Calculated properties

Al2 Eu1 Ge2 O8 [No. 147] / PBE+U / cell parameter a 5.370 Å / c lattice constant 7.884 Å
ZnSO4 [Pnma], -3% biaxial strain in the (100) plane / PBE / cell parameter a 8.881 Å / cell length b 6.629 Å / c lattice constant 4.700 Å / ρ$_{calc}$ 3.875 g/cc / average nearest-neighbour interatomic distance 1.570 Å / distance from zinc to the closest atom in its first coordination shell 1.990 Å [lab value: ZnSO4 (Pnma): a = 8.58, b = 6.73, c = 4.77 Å (diffraction, on the paper's own axes); unstrained ZnSO4 (orthorhombic, Pnma): density 3.8 g/cm³ (298 K)]
europium gold boride EuAu$_2$B$_2$ [No. 70] / PBE+U / cell parameter a 5.783 Å / cell length b 10.34 Å / c lattice constant 11.40 Å
Fe2Si5 [P4/mmm], +1.5% biaxial strain in the (001) plane / PBE / cell parameter a 2.723 Å / c lattice constant 25.55 Å / ρ$_{calc}$ 4.418 g/cc / average nearest-neighbour interatomic distance 2.360 Å / distance from iron to the closest atom in its first coordination shell 2.362 Å / maximum distance from Fe to its first-shell neighbors 2.723 Å